Task: estimate the rigid-ion Morse (force field) result for ordered MgSn<sub>0.5</sub>Ge<sub>0.5</sub>O<sub>3</sub> (R3).
Answer: average volume per atom 10.4 Å³ per atom

Q: What does PBE+D3 give for BiSbSeTe2 (R3m) (at 6 GPa)?
A: The average volume per atom is 28.1 Å³ per atom.

In the lab, unstrained TiB (Pnma) shows a volume of 10.67 Å³/atom (diffraction).
Q: What does LDA give for B27-TiB (-0.5% biaxial strain in the (001) plane)?
A: The average volume per atom is 10.1 Å³ per atom.

Q: What does PET-OMat-S (machine-learned potential) give for PdPt<sub>2</sub>Ni<sub>9</sub> (P4/mmm)?
A: The average volume per atom is 12.1 Å³ per atom.

Q: What does LDA give for Sn2OH2 (C2/m) (-0.75% biaxial strain in the (010) plane)?
A: The average volume per atom is 14.8 Å³ per atom.

As measured, In2O3 (R-3c) has a volume of 12.61 Å³/atom (diffraction).
Q: What does SevenNet-0 (machine-learned potential) give for rhombohedral In<sub>2</sub>O<sub>3</sub>?
A: The average volume per atom is 13.3 Å³ per atom.

Task: estimate the RPBE result for AgGaSSe (C2) (I212121 order).
Answer: average volume per atom 25.5 Å³ per atom

Task: estimate the PBE+D3 result for ZnIn<sub>2</sub>Te<sub>4</sub> (I-4) (+1.6% biaxial strain in the (001) plane).
Answer: average volume per atom 34.2 Å³ per atom